Simulation summary

EAM (force field) run on ω-Nb (P6/mmm) (remark: without LO-TO splitting) finished: highest zone-center phonon = 120 cm⁻¹
PET-OMAD-S (machine-learned potential) run on In3Ni3Rh3ScY2 (Imm2), -0.5% biaxial strain in the (010) plane (remark: without LO-TO splitting) finished: highest zone-center phonon = 235 cm⁻¹
rVV10 run on Hf2SSe5Zr (P3m1), -1% uniaxial strain along [11-20] (remark: without LO-TO splitting) finished: highest zone-center phonon = 303 cm⁻¹
r2SCAN run on chalcopyrite-type GeP2Zn, -1% biaxial strain in the (110) plane (remark: without LO-TO splitting) finished: highest zone-center phonon = 402 cm⁻¹; vs experimental value: unstrained GeP2Zn (I-42d): highest zone-centre phonon 399 cm⁻¹ (optical phonon spectroscopy)
r2SCAN run on ScTaO4 (scandium tantalum oxide) (C2/c), -1.2% biaxial strain in the (001) plane (remark: without LO-TO splitting) finished: highest zone-center phonon = 834 cm⁻¹
HSE06 run on Mg-La-Zn-In compound MgLaZnIn2 (I4mm) (remark: without LO-TO splitting) finished: highest zone-center phonon = 309 cm⁻¹
PBEsol run on NaLiSc2Te4 (sodium lithium scandium telluride) (I-4), on the lattice of NaLiGa2Te4 (remark: without LO-TO splitting) finished: highest zone-center phonon = 344 cm⁻¹
r2SCAN run on wurtzite InP (P63mc), -2.4% uniaxial strain along [11-20] (remark: without LO-TO splitting) finished: highest zone-center phonon = 335 cm⁻¹; vs experimental value: unstrained InP (zinc blende (B3), F-43m): highest zone-centre phonon 306.9 cm⁻¹ (confocal micro-Raman)
HSE06 run on MgLa2GeO6 (R-3), at 20 GPa (remark: without LO-TO splitting) finished: highest zone-center phonon = 846 cm⁻¹
r2SCAN+D3(BJ) run on MoNbS2Se2 (P-6m2), on the lattice of MoVS2Se2 (remark: without LO-TO splitting) finished: highest zone-center phonon = 423 cm⁻¹
LDA run on Nb-Au compound NbAu2 (P6/mmm), at 12 GPa (remark: without LO-TO splitting) finished: highest zone-center phonon = 214 cm⁻¹
r2SCAN run on CaNiF6 (calcium nickel fluoride) (R-3) (remark: without LO-TO splitting) finished: highest zone-center phonon = 643 cm⁻¹
r2SCAN run on Cs2NaInI4 (cesium sodium indium iodide) (P2/m) (remark: without LO-TO splitting) finished: highest zone-center phonon = 105 cm⁻¹
HSE06 run on Ir-Rh compound Ir3Rh (Pm-3m) (remark: without LO-TO splitting) finished: highest zone-center phonon = 219 cm⁻¹
SevenNet-0 (machine-learned potential) run on Sc-Mo compound ScMo5 (C2/m), +1.5% biaxial strain in the (001) plane (remark: without LO-TO splitting) finished: highest zone-center phonon = 233 cm⁻¹
PBEsol run on CaSrSi (F-43m) (remark: without LO-TO splitting) finished: highest zone-center phonon = 200 cm⁻¹
PET-OMAD-S (machine-learned potential) run on As2CdSi (P-4m2) (remark: without LO-TO splitting) finished: highest zone-center phonon = 397 cm⁻¹
PET-OMAD-S (machine-learned potential) run on NaVCl6 (sodium vanadium chloride) (R-3) (remark: without LO-TO splitting) finished: highest zone-center phonon = 340 cm⁻¹
HSE06 run on Ba2IrO3 (barium iridium oxide) (Immm) (remark: without LO-TO splitting) finished: highest zone-center phonon = 711 cm⁻¹
PET-OMat-S (machine-learned potential) run on Sc-Rh-Fe-Cd compound ScRhFeCd (F-43m) (remark: without LO-TO splitting) finished: highest zone-center phonon = 206 cm⁻¹
r2SCAN run on MnFe2Si (manganese iron silicide) (Fm-3m) (remark: without LO-TO splitting) finished: highest zone-center phonon = 348 cm⁻¹
HSE12 run on D0a Cu3Ti (remark: without LO-TO splitting) finished: highest zone-center phonon = 267 cm⁻¹
MEAM (force field) run on Mo-Pt compound MoPt (Pmma), +1% uniaxial strain along [001], other dimensions held (remark: without LO-TO splitting) finished: highest zone-center phonon = 329 cm⁻¹
HSE06 run on Ti-Zn-Sn compound Ti2ZnSn (I-4m2) (remark: without LO-TO splitting) finished: highest zone-center phonon = 281 cm⁻¹